formula	space group	case	functional	remark	result	experiment
lithium rhenate(VII) (LiReO4)	P2/c	-	DFT (r2SCAN)	-	highest hole effective mass in any crystal direction 6.85 m_e; energy separation to the next band at the valence band maximum 0.36 eV; smallest vertical gap to the next band up among states near the conduction band edge 0.17 eV; minimum splitting between the top two valence bands near the VBM 0.07 eV; absolute CBM offset between spin channels 0.00 eV; magnitude of the exchange splitting of the valence band edge 0.00 eV	-
Sn2Ga5As7I2	Imm2	-	r2SCAN+rVV10	-	E_f -0.34 eV per atom	-
AgSbS2	Cmc21	-	DD-r2SCANH with spin-orbit coupling	-	computed band gap Eg 1.54 eV	AgSbS2 (miargyrite, monoclinic, Cc): band gap = 1.72 eV (powder, diffuse reflectance spectroscopy)
PbAuLaSr	F-43m	-	r2SCAN+rVV10	-	net magnetic moment μ 0.00 μ_B/atom	-
CeLi8O6	R-3	-	DFT (r2SCAN)	or more	me* 50.00 m_e	-
disilver tungstate (Ag2WO4)	P31m	-	hybrid DFT (HSE06)	-	computed band gap Eg 2.70 eV	Ag2WO4 (Fd-3m): band gap = 3.21 eV (powder, diffuse reflectance)
Ru7As	P-6m2	-	DFT (r2SCAN)	-	net magnetic moment μ 0.00 μ_B/atom	-
orthorhombic magnesium silicon nitride	Pna21	-	evGW0 from r2SCAN	-	minimum vertical QP gap in eigenvalue-only self-consistent GW with fixed W (evGW0) 6.99 eV	MgSiN2 (Pna21): smallest direct gap = 6.35 eV (film, optical transmittance)
BaKI3	Pnma	-	r2SCAN+rVV10	-	E_f -1.91 eV per atom	-
La2GeBr2	R-3m	temperature: 300	Boltzmann equation in PET-MAD, on a structure that the potential relaxed and DFT didn't	-	relative coherence contribution to the lattice thermal conductivity at 300 K (BTE, machine-learned potential) 2 %; relative contribution of four-phonon processes to the scattering of heat-carrying modes at 300 K, from the Boltzmann transport equation with a machine-learned potential 8 %; phonon mean free path at 50% cumulative lattice thermal conductivity at 300 K (BTE, machine-learning potential) 23.4 nm	-
TiK2GeSe4	I-42m	-	r2SCAN+rVV10	-	average volume per atom 27.6 Å³/atom	-
BaRb3SbTe	P-6m2	-	r2SCAN+rVV10	-	E_f -1.08 eV per atom	-
ScAsP4	P21/m	-	r2SCAN with independent particles and G0W0's gap, where absorption reaches 1 per μm	by direct transitions alone, 0.33 eV above the indirect gap	photon energy at which the absorption coefficient reaches 1 μm⁻¹ 1.06 eV	-
NbSiAs	P4/nmm	-	DFT (r2SCAN)	-	minimum over directions of the r2SCAN phonon-limited resistivity ρ at 300 K 37.26 uOhm cm; resistivity anisotropy ρ_max/ρ_min (r2SCAN) 1.38; phonon contribution to the electrical resistivity at 77 K (Ziman formula) 5.26 uOhm cm; temperature coefficient of resistivity (TCR) due to electron-phonon scattering at 300 K, calculated with r2SCAN 0.38 % per K; Drude relaxation time at 300 K (r2SCAN) 26.0 fs; intraband plasma energy at the r2SCAN level 2.14 eV	-
Pd2BiLiO4	P4/nmm	-	hybrid DFT (HSE06)	-	computed band gap Eg 1.67 eV	-
ZrScSi4	Amm2	-	DFT (r2SCAN)	-	computed band gap Eg 0.00 eV	-
TcTiHfB2	Pmc21	-	DFT (r2SCAN)	-	volumetric mass density 9.55 g/cm³; energy relative to competing phases 26 meV/atom; cohesion energy 6.80 eV per atom; DOS at the Fermi level 0.23 per eV per atom	-
CsGaOCl2	Pbcm	-	DFT (r2SCAN)	-	average volume per atom 26.6 Å³/atom	-
Ba2Mn2CuAs3	P63/mmc	-	hybrid DFT (HSE06)	-	computed minimum direct energy gap 1.22 eV	-
Sn6NiLu2	Cmmm	-	r2SCAN+rVV10	-	average volume per atom 23.0 Å³/atom	volume = 23.24 Å³/atom (diffraction)
Ti2BiRbO6	R3m	-	DFT (r2SCAN)	-	average volume per atom 12.9 Å³/atom	-
Pb2NaKO3	P1	-	DFT (r2SCAN)	-	net magnetic moment μ 0.00 μ_B/atom	-
La4Bi2O6(SO4)Se2	Pc	-	hybrid DFT (HSE06)	-	computed minimum direct energy gap 1.24 eV	-
LiAgCl2	Pmn21	-	hybrid DFT (HSE06)	-	computed minimum direct energy gap 3.90 eV	-